Er4O4S3 in Amm2; r²SCAN+rVV10; volume: 16.1 Å³ per atom
IrSbTe in P213; DFT-r2SCAN; volume: 22.3 Å³ per atom
orthorhombic O3SrZr in Pnma; perturbation theory (r²SCAN); electronic permittivity, as AMSET was given it: 4.2
rock-salt BaO in Fm-3m; PBEsol, with HSE06's band energies; momentum relaxation time of holes: 6 fs; hole mobility from full matrix elements, along the best axis: 11 cm²/(V s); size of the Seebeck coefficient with 10¹⁸ holes per cm³, by that model: 590 μV/K; holes' density-of-states mass on HSE06's bands: 3.14 mₑ; weighted electron mobility, the mobility times the density-of-states mass to the power 3/2: 56 cm²/(V s); weighted hole mobility, the mobility times the density-of-states mass to the power 3/2: 62 cm²/(V s)
SrGa2As2 in P2/m; DFT-HSE06; computed band gap: 0.83 eV
Na3WN3 in Cc; the Bethe-Salpeter equation for an X-ray absorption spectrum (on r²SCAN's bands) (remark: at one of N's 6 sites); cross-section at the first peak of the N K edge by the Bethe-Salpeter equation: 2.72 Mb
BaO12Te4Y2 in P-1; r²SCANh; computed band gap: 4.80 eV
Bi2BrO4Pr in P4/mmm, (001) surface; r²SCAN+rVV10 (remark: may be polar); surface energy: 1.08 J/m²
NNi2Pr6 in P21/c; DFT-r2SCAN; shear modulus: 20 GPa; Young's modulus: 53 GPa
spinel Na2O4W; DFT-HSE06; volume: 13.7 Å³ per atom [measured: volume 13.59 Å³/atom (298 K, diffraction)]
BaS3Te in Pnma; the Bethe-Salpeter equation (on r²SCAN's bands); binding energy of the lowest singlet exciton by the Bethe-Salpeter equation: 0.383 eV; height of the lowest singlet exciton above the lowest triplet: 147.8 meV; separation of the lowest singlet from the first that isn't dark: 132 meV
Ba2Si5N8 in Pmn21; DD-r²SCANH with spin-orbit coupling; computed band gap: 4.86 eV [measured: optical gap 4.0 eV (approximate, reflection spectra)]
CuAu-type NiPt, double counting: fixed, kelvin: 600; r²SCAN+DMFT at 600 K with a fixed double counting, paramagnetic; paramagnet's gap by DMFT: 0.0 eV [measured: Pt0.5Ni0.5 (alloy, disordered fcc, Fm-3m): band gap 0 eV (a metal, no gap)]
NOTi3 in R3c; linear response in PBEsol; electron-phonon coupling λ: 0.60
KO7V3 in C2/m; Boltzmann equation in r²SCAN (remark: without scattering by spins); ratio of the best direction's lattice thermal conductivity to the worst's at 300 K by the Boltzmann equation in r2SCAN: 4.39; lattice thermal conductivity in r2SCAN at 300 K in the worst direction: 0.94 W/(m K); mean lattice thermal conductivity at 300 K by the Boltzmann equation in r2SCAN: 2.55 W/(m K)
Ag2SSiTe3Zn in Cm; r²SCANh; computed least direct gap: 1.16 eV; computed band gap with spin-orbit coupling: 1.02 eV; density: 5.50 g/cm³; energy above competing phases: 78 meV/atom